orthorhombic Fe2LiNaF6 [#38] (+1% uniaxial strain along [100], other dimensions held) was studied in PBEsol, where its largest single-site spin moment (m_max) equals 3.646 Bohr magnetons, its elastic strain energy equals 0.000 meV per atom and its axial stress under uniaxial loading (tensile positive) equals 0.939 GPa.
orthorhombic MnMo2Sc2Ge3 [#72] was studied in PBE, where its largest single-site spin moment (m_max) equals 2.520 Bohr magnetons.
Within PBE+D3(BJ), Mo3ReS4Se4 [P-6m2] (+2% biaxial strain in the (0001) plane, other dimensions held) (remark: doubtful) is found to have a largest single-site spin moment (m_max) of 0.160 Bohr magnetons.
orthorhombic SnCoCu2S4 [#42] was studied in PBEsol, where its largest single-site spin moment (m_max) equals 1.851 Bohr magnetons.
K2ReCl3Br3 [R3m] was studied in LDA, where its largest single-site spin moment (m_max) equals 2.100 Bohr magnetons.
Within LDA, monoclinic MnPS3 [#12] (remark: not the ground state) is found to have a largest single-site spin moment (m_max) of 4.316 Bohr magnetons. Measurements on it find an ordered moment of 4.43 μB (monoclinic layered, antiferromagnetic, for Mn, neutron powder diffraction).
orthorhombic Ni2Ag2Si2O7 [#40] was studied in PBE+U, where its largest single-site spin moment (m_max) equals 1.810 Bohr magnetons.
A 2D form of Ga2FeS4 (+2.25% biaxial strain in its plane) was studied in rSCAN, where its largest single-site spin moment (m_max) equals 3.421 Bohr magnetons.
orthorhombic HgMn2S3 [#44] (spins alternating (001) planes) was studied in PBE, where its largest single-site spin moment (m_max) equals 4.120 Bohr magnetons and its total energy relative to the ferromagnetically initialized calculation equals -163.4 meV per Mn atom.
tetragonal Ir5Mn2TiC2 [#127] was studied in PBE, where its largest single-site spin moment (m_max) equals 3.980 Bohr magnetons.
spinel Cr2CdS4 [#227] (spins ferromagnetic) was studied in HSE06, where its largest single-site spin moment (m_max) equals 3.077 Bohr magnetons. Experiment gives Cr2CdS4 (normal cubic spinel, Fd-3m) an ordered moment of 3 μB (single crystal, for Cr, 2 K, SQUID magnetometry).
Within WC, Li4Cr3NiO8 [R-3m] (remark: not the ground state) is found to have a largest single-site spin moment (m_max) of 2.406 Bohr magnetons.